First-principles data

Calculations on Bi2O2Se in I4/mmm with r2SCAN with spin–orbit coupling yield a spin splitting ΔE_VB of 0.00 meV, an α (VB spin splitting) of 0.00 eV Å, a conduction band spin-splitting energy of 0.00 meV and a conduction band spin splitting parameter α_c of 0.00 eV Å. Calculations on LaSF in P63/mmc with DFT (r2SCAN) yield a 2p orbital population per F atom (occupied states) of 5.5 and an occupied F 2p band center relative to the valence band maximum of -3.92 eV. With r2SCAN+rVV10, we obtain for Ba2La4Sb3N2 in I4/mmm a 5p orbital population per Ba atom (occupied states) of 5.9, a Ba 5p-band center vs. E_F (occupied states) of -13.97 eV, a 5d orbital population per La atom (occupied states) of 1.8, a La 5d-band center vs. E_F (occupied states) of -2.51 eV, a 4f orbital population per La atom (occupied states) of 0.2 and a La 4f-band center vs. E_F (occupied states) of -1.96 eV. With DFT (r2SCAN), we obtain for Li2YTl in Fm-3m a CIELAB lightness of 73, an a* value of 0.00, a CIE b* of -3 and a C* (CIELAB color) of 3. Calculations on La2FeN3 in Immm with DFT (r2SCAN) yield a nearest-neighbour Fe–N distance of 1.91 Å and a nearest-neighbour La–N distance of 2.51 Å. With DFT (r2SCAN), we obtain for Y2Sc3Ru2 in C2/m an unscreened intraband plasma energy of 2.43 eV, a minimum unscreened plasma energy over polarizations of 2.06 eV, an energy of the lowest plasmon mode of 9.82 eV, a percentage of solar radiation absorbed by an opaque slab of 44 %, a visible light transmission (VLT) through a 10 nm film of 21 % and a hyperbolic bandwidth of 0.00 eV. Calculations on IrB in P-6m2 with DFT (r2SCAN) yield a free-carrier plasma frequency of 5.23 eV, a r.m.s. Fermi speed of 5.25 ×10⁵ m/s, a ρ_0 × λ of 11.0 ×10⁻¹⁶ Ω m², a minimum unscreened plasma frequency of 4.07 eV, a maximum Drude plasma frequency of 5.72 eV and a product of bulk resistivity and mean free path (ρ_0λ) along the optimal axis of 8.94 ×10⁻¹⁶ Ω m². As measured, Cr2O3 (R-3c) has a C11 of 374 GPa (single crystal), a C12 of 148 GPa (single crystal), a C13 of 175 GPa (eskolaite, 298 K), a C33 of 362 GPa (eskolaite, 298 K) and a C44 of 159 GPa (single crystal). With r2SCAN+U, we obtain for α-Cr2O3 a single-crystal elastic constant C11 of 371 GPa, a single-crystal elastic constant C12 of 153 GPa, a single-crystal elastic constant C13 of 173 GPa, a single-crystal elastic constant C33 of 355 GPa, a single-crystal elastic constant C44 of 157 GPa and a single-crystal elastic constant C14 of -20.5 GPa. Calculations on Sr2Rh5InB2 in P4/mbm with DFT (r2SCAN) yield a main component V_zz of the EFG tensor at Sr of 15.7 ×10²¹ V/m², an asymmetry parameter η of the Sr EFG tensor of 0.24, a size of the Sr NMR quadrupolar coupling C_Q of 116 MHz, a highest nuclear quadrupole resonance frequency of strontium of 19.2 MHz, a main component V_zz of the EFG tensor at In of 8.73 ×10²¹ V/m² and an asymmetry parameter η of the In EFG tensor of 0.00. With hybrid DFT (HSE06), we obtain for Ba2YV2F11 in P32 a calculated E_g of 3.68 eV. With DFT (r2SCAN), we obtain for BaGa2O3S in Imm2 a Pugh ratio (K/G) of 1.98, a longitudinal wave velocity of 4.93 km s⁻¹, a v_t of 2.71 km s⁻¹, a Debye velocity of 3.02 km s⁻¹, a Debye temperature (Θ_D) of 347 K and a minimal lattice thermal conductivity (k_min) of 0.86 W m⁻¹ K⁻¹. With DFT (r2SCAN), we obtain for SrPd4Ga2Al in R-3m a hyperbolic bandwidth of 0.00 eV and an avg. Im ε_inter for λ from 800 to 2500 nm of 22. With r2SCAN+rVV10, we obtain for Sr2CaS3 in P-3m1 a bulk elastic modulus of 57 GPa. With hybrid DFT (HSE06), we obtain for K3HoAc2Se6 in C2/m (remark: 4f levels left out) a calculated smallest direct band-gap energy E_g,dir of 3.35 eV, a bandgap calculated with spin–orbit coupling (SOC) of 2.95 eV and a calculated spin-orbit-corrected direct band-gap energy of 3.30 eV. With DFT (r2SCAN), we obtain for Sr2Cu4GeP3 in P-4m2 an ε_2^inter(3 eV) of 11 and an ε_2^inter(5 eV) of 8.6. Calculations on Nb4Pt5Ge5 in I-4 with r2SCAN shifted to the HSE06 gap yield a long-wavelength index of refraction of 4.22, an electronic part of the relative permittivity (ε_el) of 17.8, a n at 589 nm of 5.91, a long-wavelength birefringence of 0.006, a Δn at 589 nm of 0.119 and a photon energy at which the direct absorption coefficient reaches 1 μm⁻¹ of 1.72 eV. With DFT (r2SCAN), we obtain for TaMo2 in P-3m1 a ρ × λ (worst axis) of 8.63 ×10⁻¹⁶ Ω m². Calculations on CuAu3Te2 in R-3m with r2SCAN+rVV10 yield a nearest-neighbour Au–Te distance of 2.59 Å and a nearest-neighbour Cu–Te distance of 2.67 Å. With r2SCAN+rVV10, we obtain for CdZnAsI in R3m a nearest-neighbour Zn–As distance of 2.42 Å, a nearest-neighbour Cd–As distance of 2.54 Å and a nearest-neighbour Cd–I distance of 2.95 Å. With DFT (r2SCAN), we obtain for BiAlGeO5 in Pbam an energy offset between the first and second valence bands of 0.42 eV. Calculations on Rb3B6O10Br in R3m with DFT (r2SCAN) yield a size of the Br NMR quadrupolar coupling C_Q of 7.71 MHz and a highest nuclear quadrupole resonance frequency of bromine of 3.86 MHz. With DFT (r2SCAN), we obtain for ZnAl7 in Fm-3m an ε_2^inter(3 eV) of 7.8 and an ε_2^inter(5 eV) of 1.4. Calculations on YPdZnSi2 in I-4m2 with DFT (r2SCAN) yield a ρ × λ (worst axis) of 21.1 ×10⁻¹⁶ Ω m². With DFT (r2SCAN), we obtain for Ca2Cu3Ga4 in Fmmm a nearest-neighbour Cu–Ga distance of 2.48 Å and a nearest-neighbour Ca–Ga distance of 3.08 Å. With r2SCAN+rVV10, we obtain for LaAtBr2 in P21/m an energy offset between the first and second valence bands of 0.13 eV. Calculations on Cs2TlHCl6 in I4mm with r2SCAN+rVV10 yield an in-plane (ab) electron effective mass of 0.65 m_e and an effective mass of electrons along the crystallographic c axis of 0.60 m_e. Calculations on the Mössbauer hyperfine parameters of 193Ir in IrSiS in P21/c with DFT (r2SCAN) yield an Ir isomer shift relative to Ir metal of -0.10 mm/s. Calculations on Sn4SbTe7 in P-3m1 with r2SCAN+rVV10 yield a 5s orbital population per Te atom (occupied states) of 1.8, a Te 5s-band center vs. E_F (occupied states) of -11.19 eV, a 5p orbital population per Te atom (occupied states) of 4.2 and a Te 5p-band center vs. E_F (occupied states) of -2.70 eV. Calculations on Co2O3F in Cmce with r2SCAN+U yield an average Bader volume of Co of 7.3 Å^3, an average Bader volume of O of 11.1 Å^3 and an average Bader volume of F of 10.8 Å^3. Calculations on HfCr3Ge2 in P63/mmc with DFT (r2SCAN) yield a total magnetic moment per atom of 0.33 Bohr magnetons per atom. Calculations on ZrRhPdSn in F-43m with DFT (r2SCAN) yield a nearest-neighbour Rh–Sn distance of 2.83 Å, a nearest-neighbour Zr–Pd distance of 2.83 Å and a nearest-neighbour Zr–Rh distance of 2.83 Å. With DFT (r2SCAN), we obtain for LaAg2Zn10 in Fmmm a real dielectric function ε_1(633 nm) of -14 and an Im(ε) at 633 nm of 29.